DFT results

| compound | symmetry | system | experiment | method | remark | highest Γ-point phonon frequency [cm^-1] |
|---|---|---|---|---|---|---|
| Al1 Cu1 I4 | - | 2D slab, +0.5% equibiaxial in-plane strain | - | MACE-MPA-0 (machine-learned potential) | without LO-TO splitting | 280 |
| InBCO | - | sheet | - | GGA-PBEsol | without LO-TO splitting | 837 |
| Ca2 Cl2 O2 Zn1 | #139 | - | - | PBEsol+D3 | without LO-TO splitting | 630 |
| Ga2AlPAs2 | I-4m2 | - | - | PBE+D4 | without LO-TO splitting | 395 |
| C5 Hf4 W1 | #166 | - | - | MACE-MPA-0 (machine-learned potential) | without LO-TO splitting | 685 |
| Li2 Nd1 Sm1 | #225 | - | - | PET-OMat-S (machine-learned potential) | without LO-TO splitting | 301 |
| N4 O1 S1 Si4 | #8 | - | - | SevenNet-0+D3(BJ) (machine-learned potential) | without LO-TO splitting | 1006 |
| Al2 Hf1 O6 Pb1 | #155 | - | - | MACE-MPA-0 (machine-learned potential) | without LO-TO splitting | 750 |
| C1 N1 Ti1 W1 | #160 | - | - | GGA-PBEsol | without LO-TO splitting | 714 |
| B1 N1 | - | 2D slab, +1.5% equibiaxial in-plane strain | - | GGA-PBE | without LO-TO splitting | 1264 |
| B2 AuZn | #221 | (001) in-plane biaxial strain of -3.6% | - | DFT-LDA | without LO-TO splitting | 163 |
| Hg1 Mg1 Te3 Zn1 | #156 | - | - | MACE-MPA-0 (machine-learned potential) | without LO-TO splitting | 246 |
| Ce1 O3 Sr1 | #156 | (0001)-plane biaxial strain: +2.4%, cell clamped out of plane | - | GGA-PBE | without LO-TO splitting | 490 |
| α-SnO | P4/nmm | +2.4% biaxial strain in the (001) plane | - | rev-vdW-DF2 | without LO-TO splitting | 402 |
| wurtzite InAs | P63mc | - | InAs (P63mc): highest zone-centre phonon = 217.2 cm⁻¹ (nanostructure, 78 K, Raman scattering) | DFT-LDA | without LO-TO splitting | 216 |
| Al1 Bi2 O6 Sc1 | #146 | - | - | SevenNet-l3i5 (machine-learned potential) | without LO-TO splitting | 670 |
| ordered ZnSe0.4Te0.6 | #8 | - | - | Stillinger-Weber (force field) | without LO-TO splitting | 315 |
| Ta2WRu | P4/mmm | +1.5% uniaxial strain along [110] | - | GGA-PBEsol | without LO-TO splitting | 209 |
| As1 Mn1 P1 V1 | #156 | - | - | SevenNet-l3i5 (machine-learned potential) | without LO-TO splitting | 344 |
| Br1 I2 Pb1 Rb1 | #123 | at 1 GPa | - | GGA-PBEsol | without LO-TO splitting | 125 |
| HfZrSi2O8 | C222 | +0.5% uniaxial strain along [100] | unstrained HfZrSi2O8 (alloy, I41/amd): highest zone-centre phonon = 1014 cm⁻¹ (Raman spectroscopy) | PET-OMAD-S (machine-learned potential) | without LO-TO splitting | 885 |
| Al1 Pb3 | #187 | - | - | SevenNet-l3i5 (machine-learned potential) | without LO-TO splitting | 184 |
| B1 Ga1 N3 Sb1 | #156 | - | - | PET-OMAD-S (machine-learned potential) | without LO-TO splitting | 962 |
| Sr2TiSnO6 | I4/m | +1.6% uniaxial strain along [100] | - | MACE-MPA-0 (machine-learned potential) | without LO-TO splitting | 737 |
| rock-salt LuBi | - | - | - | GGA-PBEsol | without LO-TO splitting | 120 |
| Hf1 N2 W1 | #156 | - | - | SevenNet-0 (machine-learned potential) | without LO-TO splitting | 755 |
| ordered SnS0.5Se0.5 | - | 2D slab | - | GGA-PBE | without LO-TO splitting | 265 |
| Au1 Cu2 In1 | #216 | at 12 GPa | - | GGA-PBEsol | without LO-TO splitting | 195 |
| α-PbO | - | (001)-plane biaxial strain: -1.5%, cell clamped out of plane | - | PBE+D3(BJ) | without LO-TO splitting | 420 |
| ordered InP0.5Sb0.5 | #115 | - | - | PBE+D3 | without LO-TO splitting | 275 |
| β-Ge3N4 | #176 | -1.6% [0001] uniaxial strain | unstrained Ge3N4 (Fd-3m): highest zone-centre phonon = 856 cm⁻¹ (powder, Raman spectroscopy) | GGA-PBE | without LO-TO splitting | 880 |
| CdPbSeTe | P3m1 | - | - | r²SCAN | without LO-TO splitting | 167 |